Computed values

| Formula | Symmetry | System | observed | Functional | Remark | Result |
|---|---|---|---|---|---|---|
| Ba2PbSnO6 | P4/mmm | - | - | r2SCAN | doubtful: it includes the strain energy of another functional's geometry | formation energy from the elements -2.2 eV per atom |
| MgLaScO4 | I4mm | on the lattice of MgLaLuO4 | - | PBE | - | mean nearest-neighbour (NN) spacing 1.994 Å; average distance from the Sc site to its 5 nearest neighbors 2.356 Å |
| ordered In0.75Ga0.25As | R3m | +1.6% biaxial strain in the (0001) plane | - | PBEsol | without LO-TO splitting | highest Γ-point phonon frequency 242 1/cm |
| ordered InP0.5As0.5 | I-42d | +0.8% biaxial strain in the (100) plane | - | PBEsol | - | theoretical bandgap energy 0.0 eV |
| InGaPSb | Pmm2 | -2.4% biaxial strain in the (100) plane | - | PBEsol | - | lattice parameter a 4.262 Å; lattice constant b 4.151 Å; unit cell dimension c 5.886 Å; volumetric mass density 5.378 g/cm^3; mean nearest-neighbour (NN) spacing 2.497 Å; minimum first-shell distance around Sb 2.579 Å |
| ordered Hg0.5Zn0.5Se0.5Te0.5 | R3m | +1% uniaxial strain along [11-20] | - | PET-OMAD-S+D3(BJ) (machine-learned potential) | without LO-TO splitting | highest Γ-point phonon frequency 218 1/cm |
| β-GaN | - | +2% biaxial strain in the (001) plane | unstrained GaN (zincblende, F-43m): static permittivity 9.3 | r2SCAN | - | low-frequency dielectric constant 10 |
| WSnSe4 | P3m1 | - | - | rSCAN | doubtful: it includes the strain energy of another functional's geometry | formation energy from the elements -0.3 eV per atom |
| TlSe | P63/mmc | +1% biaxial strain in the (0001) plane, other dimensions held | - | r2SCAN | - | mean nearest-neighbour (NN) spacing 2.924 Å; minimum first-shell distance around Se 2.924 Å; maximum first-shell Se–neighbour separation r_max 2.989 Å |
| K2ZnF2Cl2 | I4/mmm | - | - | PET-MAD-S 1.6 (machine-learned potential) | - | volume per atom 23 Å3/atom |
| ordered CuIn0.5Al0.5O2 | P312 | - | - | PBE | - | formation energy from the elements -1.5 eV per atom |
| Cs2ZnSnI6 | P4/m | - | - | PET-OMat-S (machine-learned potential) | - | Voigt–Reuss–Hill shear modulus 6.64 GPa; polycrystalline Young's modulus (Hill) 17.67 GPa; elastic constant C11 28.39 GPa; elastic constant C12 13.97 GPa; elastic constant C13 10.93 GPa; elastic constant C33 29.16 GPa |
| Ag3BrI2 | P-3m1 | - | - | PBE | - | Voigt–Reuss–Hill shear modulus 9.54 GPa; polycrystalline Young's modulus (Hill) 26.30 GPa; elastic constant C11 49.03 GPa; elastic constant C12 30.03 GPa; elastic constant C13 29.62 GPa |
| Sn2CGe | P3m1 | - | - | PBE+D3(BJ) | - | DOS within ~0.2 eV of EF 0.157 states/eV per atom |
| Zr3NbC4 | R-3m | +2% biaxial strain in the (0001) plane | - | r2SCAN | - | theoretical bandgap energy 0.0 eV |
| NbSn3S8 | Pm | - | - | rev-vdW-DF2 | - | formation energy from the elements -0.6 eV per atom |
| Sc5InN6 | P-3m1 | - | - | PET-OMAD-S (machine-learned potential) | - | Voigt–Reuss–Hill shear modulus 133.7 GPa; polycrystalline Young's modulus (Hill) 326.8 GPa; elastic constant C11 397.9 GPa; elastic constant C12 101.9 GPa; elastic constant C13 95.50 GPa; elastic constant C33 383.7 GPa |
| TaTiRu2 | P4/mmm | +3% biaxial strain in the (100) plane, other dimensions held | - | LAK | - | DOS within ~0.2 eV of EF 0.719 states/eV per atom |
| AgLaW2Se8 | I-4 | - | - | HSE06@PBE | doubtful: the step to a band edge, which was taken from another method's bands, may not hold here | theoretical smallest direct gap 0.880 eV |
| Ga2O3 | P-3m1 | - | Ga2O3 (C2/m): volume 10.44 Å³/atom (273 K, diffraction) | r2SCAN | - | volume per atom 11 Å3/atom |
| ScAlPAs | Cc | - | - | PET-OMat-S (machine-learned potential) | - | formation energy from the elements -0.7 eV per atom |
| PbSi5C6 | P3m1 | - | - | SevenNet-l3i5+D3(BJ) (machine-learned potential) | - | volume per atom 11 Å3/atom |
| SnGeO3 | C2/c | - | - | MACE-MPA-0 (machine-learned potential) | - | incompressibility 53 GPa |
| Mn2BiCl | P-6m2 | - | - | PBE | - | volume per atom 24 Å3/atom |
| ordered Cd0.5Zn0.5S | R3m | - | - | PBEsol | - | lattice parameter a 3.941 Å; unit cell dimension c 19.56 Å; volumetric mass density 4.581 g/cm^3; mean nearest-neighbour (NN) spacing 2.371 Å; minimum Cd–neighbor distance d_min 2.485 Å |
| rutile SnO2 | P42/mnm | - | band gap 3.5 eV (n-type electrode) | PBE0@PBE | - | theoretical bandgap energy 3.4 eV |
| Fe4CoPt3 | I4/mmm | +2.4% biaxial strain in the (001) plane | - | r2SCAN | - | DOS within ~0.2 eV of EF 0.817 states/eV per atom; near-EF spin polarization -70.53 %; maximum spin magnetic moment on a single atom 3.238 Bohr magnetons |
| W3NbS8 | P-6m2 | - | - | AM05 | doubtful | DOS within ~0.4 eV of EF 0.186 states/eV per atom |
| Hf2TiMoSi4 | Pmm2 | - | - | MACE-MPA-0 (machine-learned potential) | - | formation energy from the elements -0.4 eV per atom |
| BaBeTe2 | R-3m | - | - | MACE-MPA-0 (machine-learned potential) | - | volume per atom 30 Å3/atom |
| ordered Cs3SeI0.5Cl0.5 | P-6m2 | - | - | r2SCAN | - | volumetric mass density 3.325 g/cm^3; mean nearest-neighbour (NN) spacing 3.542 Å; lattice parameter a 8.436 Å; unit cell dimension c 9.058 Å; average distance from the Se site to its 6 nearest neighbors 3.373 Å |
| Y2Sc2InN5 | Cm | - | - | PET-OMat-S (machine-learned potential) | - | formation energy from the elements -1.4 eV per atom |